Zn₇S₃Se₄ in Imm2, orthorhombic, +0.5% (001) biaxial strain by Stillinger-Weber (force field) => strain energy 0.365 meV atom⁻¹, mean in-plane normal stress in the tension-positive convention 0.553 GPa
intermetallic Sc₂IrCu in Fm3̄m, cubic by vdW-DF3-opt1 => elastic tensor component C44 63.85 GPa, polycrystalline Poisson's ratio ν (Hill average) 0.343, longitudinal wave velocity of the polycrystalline aggregate 4.812 km/s, transverse acoustic velocity vT in polycrystalline form 2.350 km/s, Debye characteristic temperature from elastic data 309.6 K
Zn₅HgSe₃Te₃ in P3m1, trigonal, P = 0.5 GPa by HSE06 hybrid DFT => calculated smallest direct gap 1.243 eV, optical transition energy (median) 5.490 eV
InGa2Al3As6 in P3m1 by PET-OMat-S (machine-learned potential) => heat of formation -0.37 eV atom⁻¹
cubic TiS₂, -1% (110) biaxial strain by r2SCAN-L => volume per atom 19.2 Å³/atom [measured: unstrained TiS2 (C2/m): volume 39.12 Å³/atom (diffraction)]
intermetallic NiCu₆ in R3̄m, rhombohedral by PET-OMat-S (machine-learned potential) => elastic tensor component C11 260.7 GPa, elastic tensor component C12 118.2 GPa, elastic tensor component C13 79.07 GPa, elastic tensor component C33 299.3 GPa, elastic tensor component C44 32.40 GPa
KMg2F5 in Immm by rSCAN => calculated smallest direct gap 7.405 eV
CoSCl in C2/m by r2SCAN+rVV10 => heat of formation -0.75 eV atom⁻¹